DFT results

[HSE06] MnGa15Bi8P8 in C2: calculated band gap = 0.00 eV
[HSE06] ZrAsTe in Immm: calculated band gap = 0.00 eV
[GW (G₀W₀@HSE06)] Ag4ZnSi2S7 in Cc, start: HSE06: calculated band gap = 2.97 eV
[r²SCAN] PbSi7 in P-43m: calculated band gap = 0.00 eV
[HSE06] HfSn9O20 in C2/m: calculated band gap = 3.16 eV
[HSE06] Mg3N2 in Ia-3: calculated band gap = 2.75 eV; vs expt.: band gap = 2.8 eV
[r²SCAN] Pd2Pt5Zn in I4/mmm: calculated band gap = 0.00 eV
[an optimally tuned hybrid with spin-orbit coupling] scheelite-type hafnium germanate: calculated band gap = 6.99 eV
[HSE06] GaAlO3 in R32: calculated band gap = 6.06 eV; vs expt.: GaAlO3 (alloy, R-3c): band gap = 6.45 eV (film, XPS energy-loss onset)
[HSE06 with spin-orbit coupling] olivine-type calcium orthogermanate: calculated band gap = 5.46 eV
[GW (G₀W₀@HSE06)] CsCu2TaSe4 in Ama2, start: HSE06: calculated band gap = 3.01 eV
[r²SCAN] natisite-type lithium titanium silicate: calculated band gap = 3.83 eV
[HSE06] scheelite-type barium molybdate: calculated band gap = 5.58 eV; vs expt.: optical gap = 4.43 eV (at an unstated temperature, by optical absorption, on a single crystal)
[HSE06] TaNbO2N2 in C2/m: calculated band gap = 3.06 eV
[r2SCAN+rVV10] TbO(NO3) in Aem2 (remark: 4f levels left out): calculated band gap = 3.38 eV
[r2SCAN+rVV10] La2MgTe4 in I-42d: calculated band gap = 1.33 eV
[r2SCAN+rVV10] ScRu2Sn in Fm-3m: calculated band gap = 0.00 eV
[evGW0] Mg2HgZnS4 in I-42m: calculated band gap = 3.48 eV
[HSE06] Ag3CuS2 in I41/a: calculated band gap = 1.96 eV; vs expt.: Ag3CuS2 (room-temperature tetragonal, I41/amd): band gap = 1.05 eV (powder, 300 K, diffuse reflectance)
[HSE06] InSbSe in Pm: calculated band gap = 1.33 eV
[HSE06] zinc rhodium oxide spinel: calculated band gap = 2.92 eV; vs expt.: band gap = 2.2 eV (spinel, approximate value)
[HSE06] copper diphosphide in P21/c: calculated band gap = 1.53 eV; vs expt.: band gap = 1.55 eV (optical absorption edge at room temperature)
[HSE06] Sr2Fe2OSe2F2 in I4/mmm: calculated band gap = 3.02 eV
[HSE06+D3] Zn4Te2SeS in I-42m: calculated band gap = 2.02 eV